Simulation summary

Formula; Space group; System; expt.; Theory; Remark; Result
LiSrAs; P-6m2; -; -; PET-OMat-S (machine-learned potential); -; B0 36 GPa
MgSiO3; R32; at 8 GPa; MgSiO3 (R-3) at ambient pressure: highest zone-centre phonon 802 cm⁻¹ (powder, 293 K, Raman spectroscopy); DFT (PBEsol); without LO-TO splitting; highest-frequency Γ mode without LO–TO splitting 842 cm^-1
CaPtH4; Immm; -; -; DD-PBE0; -; calculated band gap Eg 1.97 eV
InAu2Bi; Pm; at 8 GPa; -; PET-OMat-S (machine-learned potential); "doubtful: it relaxed to a cell whose proportions differ from the given one's by over 8%; without LO-TO splitting"; highest-frequency Γ mode without LO–TO splitting 140 cm^-1
FrKBrCl; P2/m; -; -; r2SCAN+D3(BJ); -; formation energy -2.17 eV per atom
Al3InSnO8; Cm; -; -; r2SCAN meta-GGA; doubtful; reciprocal of the direction-averaged inverse hole effective mass 3.851 m_0
GaAl4P5; Imm2; -; -; PET-MAD-S 1.6 (machine-learned potential); without LO-TO splitting; highest-frequency Γ mode without LO–TO splitting 451 cm^-1
TaTiGe2Si2; C2; on the lattice of ZrTiGe2Si2; -; DFT (PBEsol); -; "electronic DOS in a window of about ±0.2 eV centered on the Fermi energy 0.339 states/eV per atom; ħω_p (directional average) 4.338 eV; ⟨ρλ⟩ (orientational average) 17.42 10⁻¹⁶ Ω m²"